Simulation summary

- tetragonal LaNi2Sn2 in I4/mmm, No. 139: rVV10 electronic DOS in a window of about ±0.2 eV centered on the Fermi energy 0.800 states/eV per atom
- trigonal TiSiC2 in P3m1, No. 156, pressure: 12 GPa: PBE unit-cell edge length a 3.136 Å, unit-cell edge length c 10.46 Å, density 3.726 g/cm^3, ⟨d_NN⟩ 1.911 Å, min. C–1NN distance 1.863 Å, maximum first-shell C–neighbour separation r_max 2.048 Å
- rhombohedral Al2O3 in R3m, No. 160, ε_[0001] = -1.2%, uniaxial: PBEsol (remark: without LO-TO splitting) highest phonon wavenumber at q = 0 (without LO–TO splitting) 848 1/cm; vs measured: unstrained Al2O3 (corundum, R-3c): highest zone-centre phonon = 751 cm⁻¹ (ceramic, Raman backscattering)
- SnSi5Ge6 in C2, +2% uniaxial strain along [010]: PBEsol directionally averaged hole effective mass (harmonic mean) 0.112 m0, E_strained − E_unstrained 2.739 meV atom⁻¹, σ_uniaxial (tensile > 0) 2.013 GPa
- tetragonal MoVN2 in P4/mmm, No. 123, in the unit cell of NbVN2: PBEsol electronic DOS in a window of about ±0.2 eV centered on the Fermi energy 0.818 states/eV per atom, avg. Fermi velocity v_F 3.912 10⁵ m/s, spin polarisation in the vicinity of the Fermi level 13.72 %, maximum atom-resolved spin moment 0.350 μ_B
- trigonal Au3CdSn in P3m1, No. 156, shear strain of +2.4% between the [11-20] and [0001] directions: PBEsol ⟨d_NN⟩ 2.767 Å
- cubic Zn4SnSiO8 in F-43m, No. 216, shear strain of +1.2% between the [110] and [001] directions: r2SCAN (remark: doubtful: the differences between the cells may be largely numerical noise or rounding) m_e* 0.27 m0
- trigonal PbSnBr6 in P312, No. 149: SevenNet-l3i5+D3(BJ) (machine-learned potential) formation energy -0.97 eV atom⁻¹
- monoclinic ordered Mg0.5Zn0.5O in C2/m, No. 12, ε_[010] = +3%, uniaxial: PBEsol V/N 9.7 Å³ per atom
- tetragonal Ba2HfTiO6 in P4/mmm, No. 123: PBEsol (remark: doubtful: the cells may differ in a second way, such as a distortion that only some of them made, so their differences needn't come from the stated change) density 7.383 g/cm^3, ⟨d_NN⟩ 2.171 Å
- orthorhombic Sr3Ca3Au2ZnHg in Amm2, No. 38, (001) biaxial strain, ε = +1.2%: PBEsol maximum first-shell Au–neighbour separation r_max 3.344 Å, lattice strain perpendicular to the (001) planes -1.170 %
- ScAuF4 in R-3m: PBE V/N 14.0 Å³ per atom
- tetragonal Na2Zn2SiSe in P4mm, No. 99: HSE06@PBE theoretical E_g (direct) 1.068 eV
- tetragonal EuSrO2 in P4/mmm, No. 123: PBE electronic DOS in a window of about ±0.2 eV centered on the Fermi energy 0.414 states/eV per atom, avg. Fermi velocity v_F 1.124 10⁵ m/s, spin polarisation in the vicinity of the Fermi level 87.82 %, maximum atom-resolved spin moment 6.609 μ_B
- Sr2HfTiO6 in Amm2: PBE (remark: doubtful: it includes the strain energy of another functional's geometry) formation energy -3.25 eV atom⁻¹
- cubic Mg2TlCd in F-43m, No. 216: PBE formation energy 0.05 eV atom⁻¹
- wurtzite Si0.5Ge0.5 in P63mc, No. 186: SCAN total energy with respect to the Pmc21 structure 24.21 meV atom⁻¹
- tetragonal LiLaBi2O7 in I-4m2, No. 119, shear strain of +5.4% between the [100] and [001] directions: LDA E_strained − E_unstrained 2.626 meV atom⁻¹, shear stress 1.115 GPa
- VNb3N4 in R-3m, at 16 GPa: PET-MAD-S 1.6 (machine-learned potential) V/N 9.7 Å³ per atom
- Mn2Fe2N in Cmmm: PBE maximum atom-resolved spin moment 2.337 μ_B
- HFeSe2 in Pnnm: LDA unit-cell edge length a 5.173 Å, unit-cell edge length b 5.742 Å, unit-cell edge length c 3.579 Å, density 6.709 g/cm^3, ⟨d_NN⟩ 1.861 Å, min. Se–1NN distance 1.699 Å
- Ba2ScNbO6 in P4/mmm, +1% uniaxial strain along [110]: r2SCAN (remark: doubtful) directionally averaged hole effective mass (harmonic mean) 1.660 m0
- monoclinic HfV2TiSi8 in Cm, No. 8: LDA electronic DOS in a window of about ±0.4 eV centered on the Fermi energy 0.473 states/eV per atom
- TiMoS3 in P21/m, -2.25% biaxial strain in the (001) plane: MACE-MPA-0 (machine-learned potential) V/N 16.5 Å³ per atom